Simulation summary

Compound, Space group, Theory, Electronic band gap at the r2SCAN+SOC level [eV], experiment
Ba2Te3, P-1, r2SCAN+SOC, 1.05, -
B4 magnesium selenide, -, r2SCAN+SOC, 3.30, "MgSe (zinc blende, F-43m): band gap = 4.05 eV (300 K)"
CsCl5, C2/m, r2SCAN+SOC, 2.51, -
SrSn3Te4, P4/mmm, r2SCAN+SOC, 0.13, -
CaMgSnAs2, Cmc21, r2SCAN+SOC, 1.07, -
LaBSe3, Pna21, r2SCAN+SOC, 2.19, -
Sr2PtZrO6, Fm-3m, r2SCAN+SOC, 2.12, -
ordered TlSn0.5Ge0.5Cl3, Cm, r2SCAN+SOC, 3.04, -
C2H2F3KO4S, P21/c, r2SCAN+SOC, 6.62, -
K2CdP2O7, C2/c, r2SCAN+SOC, 4.76, -
BiHgSbS4, C2/m, r2SCAN+SOC, 1.06, -
Li2C6H4O8S2·2H2O, P-1, r2SCAN+SOC, 3.38, -
Rb2ZrBr2Cl4, I4/mmm, r2SCAN+SOC, 3.32, "Rb2ZrBr2Cl4 (alloy, Fm-3m): optical gap = 3.78 eV (optical band gap)"
HgBeTe2, Pna21, r2SCAN+SOC, 1.17, -
Sr3Al2N4, C2/c, r2SCAN+SOC, 2.48, -
double perovskite Ba2ScTaO6, Fm-3m, r2SCAN+SOC, 3.56, "band gap = 4.66 eV (powder, diffuse reflectance)"